Simulation summary

Within DFT-r2SCAN, intermetallic Ca₂Cu₃AgAl₄ (P4̄m2, tetragonal) is found to have a G-modulus of 29.1 GPa, a Young's modulus E of 77.5 GPa, a Poisson's ratio of 0.33, a theoretical density of 4.39 g/cm^3, a bulk modulus B of 75.8 GPa and an A_U of 0.33.

Within DFT-r2SCAN, intermetallic Ca₂Au₃Bi (Pmm2, orthorhombic) is found to have a G-modulus of 21.4 GPa, a Young's modulus E of 57.3 GPa, a Poisson's ratio of 0.34, a theoretical density of 10 g/cm^3, a bulk modulus B of 53.2 GPa and an A_U of 0.71.

barium hexaferrite (BaFe₁₂O₁₉) was studied in r2SCAN+U, where its G-modulus equals 81.3 GPa, its Young's modulus E equals 212 GPa, its Poisson's ratio equals 0.31, its theoretical density equals 5.26 g/cm^3, its bulk modulus B equals 181 GPa and its A_U equals 0.08. When BaFe12O19 (P63/mmc) is measured, the Young's modulus is 152 GPa (298 K, isotropic material), the Poisson's ratio is 0.3 (magnetoplumbite, single crystal, 293 K) and the density is 5.28 g/cm³ (magnetoplumbite, M-type).

Within DFT-r2SCAN, SrCaFe₂As₂F₂ (P4mm, tetragonal) is found to have a G-modulus of 40.5 GPa, a Young's modulus E of 102 GPa, a Poisson's ratio of 0.25, a theoretical density of 5.10 g/cm^3, a bulk modulus B of 68.4 GPa and an A_U of 0.21.

the palladium gold bismuth antimonide Pd₃AuBi₂Sb₆ (R3̄, rhombohedral) was studied in DFT-r2SCAN, where its G-modulus equals 33.9 GPa, its Young's modulus E equals 90.0 GPa, its Poisson's ratio equals 0.33, its theoretical density equals 9.48 g/cm^3, its bulk modulus B equals 87.9 GPa and its A_U equals 0.50.

Within DFT-r2SCAN, Pd2Au (I4/mmm) is found to have a G-modulus of 37.8 GPa, a Young's modulus E of 106 GPa, a Poisson's ratio of 0.40, a theoretical density of 14.4 g/cm^3, a bulk modulus B of 175 GPa and an A_U of 3.3.

Within DFT-r2SCAN, Sr₂Zn₂GeSi (P6̄m2, hexagonal) is found to have a G-modulus of 42.3 GPa, a Young's modulus E of 100 GPa, a Poisson's ratio of 0.19, a theoretical density of 4.66 g/cm^3, a bulk modulus B of 51.6 GPa and an A_U of 0.43.

Within r2SCAN+rVV10, the strontium selenide Sr₂Se₃ (C2/c, monoclinic) is found to have a G-modulus of 20.9 GPa, a Young's modulus E of 53.8 GPa, a Poisson's ratio of 0.29, a theoretical density of 4.86 g/cm^3, a bulk modulus B of 41.6 GPa and an A_U of 1.5.

Within DFT-r2SCAN, luzonite-type Ga₃AlAs₄ is found to have a G-modulus of 46.9 GPa, a Young's modulus E of 116 GPa, a Poisson's ratio of 0.24, a theoretical density of 4.88 g/cm^3, a bulk modulus B of 73.2 GPa and an A_U of 0.45.

the bismuth gold sulfide Bi₃AuS₅ (C2/m, monoclinic) was studied in r2SCAN+rVV10, where its G-modulus equals 15.2 GPa, its Young's modulus E equals 41.3 GPa, its Poisson's ratio equals 0.36, its theoretical density equals 7.24 g/cm^3, its bulk modulus B equals 45.9 GPa and its A_U equals 2.6.

the yttrium rhodium silicide Y₂Rh₁₂Si₇ (P3̄, trigonal) was studied in DFT-r2SCAN, where its G-modulus equals 94.0 GPa, its Young's modulus E equals 245 GPa, its Poisson's ratio equals 0.30, its theoretical density equals 8.63 g/cm^3, its bulk modulus B equals 206 GPa and its A_U equals 0.34.

intermetallic Ba₄CaMg₅ (P4/mmm, tetragonal) was studied in DFT-r2SCAN, where its G-modulus equals 11.8 GPa, its Young's modulus E equals 29.1 GPa, its Poisson's ratio equals 0.23, its theoretical density equals 2.97 g/cm^3, its bulk modulus B equals 17.9 GPa and its A_U equals 1.6.

La2Ni3CuP4 (P-4m2) was studied in DFT-r2SCAN, where its G-modulus equals 72.1 GPa, its Young's modulus E equals 183 GPa, its Poisson's ratio equals 0.27, its theoretical density equals 6.79 g/cm^3, its bulk modulus B equals 131 GPa and its A_U equals 0.27.

Within DFT-r2SCAN, intermetallic Zr₂ZnAl₃ (R3̄m, rhombohedral) is found to have a G-modulus of 102 GPa, a Young's modulus E of 239 GPa, a Poisson's ratio of 0.17, a theoretical density of 5.27 g/cm^3, a bulk modulus B of 121 GPa and an A_U of 0.02.

HfTi4In5 (P4/mmm) was studied in DFT-r2SCAN, where its G-modulus equals 58.3 GPa, its Young's modulus E equals 145 GPa, its Poisson's ratio equals 0.25, its theoretical density equals 7.97 g/cm^3, its bulk modulus B equals 95.3 GPa and its A_U equals 0.63.

Zn4Ga3Al (C2/m) was studied in DFT-r2SCAN, where its G-modulus equals 27.3 GPa, its Young's modulus E equals 72.3 GPa, its Poisson's ratio equals 0.32, its theoretical density equals 6.07 g/cm^3, its bulk modulus B equals 64.8 GPa and its A_U equals 1.0.

CrN (Cmcm) was studied in DFT-r2SCAN, where its G-modulus equals 199 GPa, its Young's modulus E equals 478 GPa, its Poisson's ratio equals 0.20, its theoretical density equals 6.20 g/cm^3, its bulk modulus B equals 261 GPa and its A_U equals 0.16. Measurements on CrN (B1, Fm-3m) find a density of 6.1 g/cm³ (X-ray density). Measurements on CrN (B1-NaCl, Fm-3m) find a Young's modulus of 400 GPa. Measurements on CrN (Fm-3m) find a Poisson's ratio of 0.22 (film). Measurements on CrN (Pnma) find a bulk modulus of 262 GPa (powder, 295 K, synchrotron XRD in a diamond-anvil cell).

intermetallic MgZrPd₆ (P4/mmm, tetragonal) was studied in DFT-r2SCAN, where its G-modulus equals 58.5 GPa, its Young's modulus E equals 157 GPa, its Poisson's ratio equals 0.34, its theoretical density equals 10 g/cm^3, its bulk modulus B equals 161 GPa and its A_U equals 1.6.

Within DFT-r2SCAN, the plutonium boride PuB₁₂ (Fm3̄m, cubic) is found to have a G-modulus of 226 GPa, a Young's modulus E of 507 GPa, a Poisson's ratio of 0.12, a theoretical density of 5.94 g/cm^3, a bulk modulus B of 224 GPa and an A_U of 0.13. Measurements on it find a density of 5.842 g/cm³ (fcc).

the silver zinc oxide Ag₂ZnO₂ (P4₃2₁2, tetragonal) was studied in DFT-r2SCAN, where its G-modulus equals 27.6 GPa, its Young's modulus E equals 76.1 GPa, its Poisson's ratio equals 0.38, its theoretical density equals 7.36 g/cm^3, its bulk modulus B equals 102 GPa and its A_U equals 0.49.

Ag₂GeO₃ (P2₁2₁2₁, orthorhombic) was studied in DFT-r2SCAN, where its G-modulus equals 17.4 GPa, its Young's modulus E equals 49.0 GPa, its Poisson's ratio equals 0.41, its theoretical density equals 6.50 g/cm^3, its bulk modulus B equals 86.9 GPa and its A_U equals 0.51.

Within r2SCAN+rVV10, Ge2SiAs3 (C2/m) is found to have a G-modulus of 24.2 GPa, a Young's modulus E of 58.4 GPa, a Poisson's ratio of 0.21, a theoretical density of 4.71 g/cm^3, a bulk modulus B of 22.1 GPa and an A_U of 4.6.

CuSiF₆ (P1̄, triclinic) was studied in DFT-r2SCAN, where its G-modulus equals 31.5 GPa, its Young's modulus E equals 75.5 GPa, its Poisson's ratio equals 0.20, its theoretical density equals 3.91 g/cm^3, its bulk modulus B equals 37.0 GPa and its A_U equals 2.3.

Within DFT-r2SCAN, intermetallic Ni₆ZnIn (P4/mmm, tetragonal) is found to have a G-modulus of 74.0 GPa, a Young's modulus E of 195 GPa, a Poisson's ratio of 0.32, a theoretical density of 9.32 g/cm^3, a bulk modulus B of 182 GPa and an A_U of 1.6.

Within DFT-r2SCAN, Ba₂CaB₆O₁₂ (R3̄, rhombohedral) is found to have a G-modulus of 26.0 GPa, a Young's modulus E of 67.6 GPa, a Poisson's ratio of 0.30, a theoretical density of 3.63 g/cm^3, a bulk modulus B of 47.7 GPa and an A_U of 4.1.

Zr2NiPdAg2In2 (P-4m2) was studied in DFT-r2SCAN, where its G-modulus equals 35.2 GPa, its Young's modulus E equals 97.0 GPa, its Poisson's ratio equals 0.38, its theoretical density equals 9.19 g/cm^3, its bulk modulus B equals 133 GPa and its A_U equals 3.7.

Within DFT-r2SCAN, the iridium antimonide IrSb (P6₃/mmc, hexagonal) is found to have a G-modulus of 66.9 GPa, a Young's modulus E of 178 GPa, a Poisson's ratio of 0.33, a theoretical density of 13.3 g/cm^3, a bulk modulus B of 178 GPa and an A_U of 0.60.

intermetallic Pd₆AgBi (P4/mmm, tetragonal) was studied in DFT-r2SCAN, where its G-modulus equals 33.0 GPa, its Young's modulus E equals 92.2 GPa, its Poisson's ratio equals 0.40, its theoretical density equals 12.2 g/cm^3, its bulk modulus B equals 152 GPa and its A_U equals 3.4.

Within r2SCAN+rVV10, C₂₀H₂₀N₄O₁₈Tb₂ (P1̄, triclinic) is found to have a G-modulus of 13.1 GPa, a Young's modulus E of 33.9 GPa, a Poisson's ratio of 0.30, a theoretical density of 2.60 g/cm^3, a bulk modulus B of 23.6 GPa and an A_U of 2.8.

the erbium zinc germanide Er₆Zn₂₃Ge (Fm3̄m, cubic) was studied in DFT-r2SCAN, where its G-modulus equals 46.8 GPa, its Young's modulus E equals 119 GPa, its Poisson's ratio equals 0.27, its theoretical density equals 8.55 g/cm^3, its bulk modulus B equals 88.0 GPa and its A_U equals 0.35.

rhombohedral Li₃In₂(PO₄)₃ was studied in DFT-r2SCAN, where its G-modulus equals 46.6 GPa, its Young's modulus E equals 120 GPa, its Poisson's ratio equals 0.29, its theoretical density equals 3.63 g/cm^3, its bulk modulus B equals 94.0 GPa and its A_U equals 0.26. As measured, Li3In2(PO4)3 (R-3) has a density of 3.72 g/cm³ (hexagonal low-temperature modification, single crystal, calculated from lattice parameters).

Within DFT-r2SCAN, K4P4O12·2H2O (P-1) is found to have a G-modulus of 10.5 GPa, a Young's modulus E of 27.7 GPa, a Poisson's ratio of 0.33, a theoretical density of 2.30 g/cm^3, a bulk modulus B of 26.0 GPa and an A_U of 0.45. In experiments on K4P4O12(H2O)2 (amorphous), the density is 2.264 g/cm³ (287.65 K, listed as specific gravity).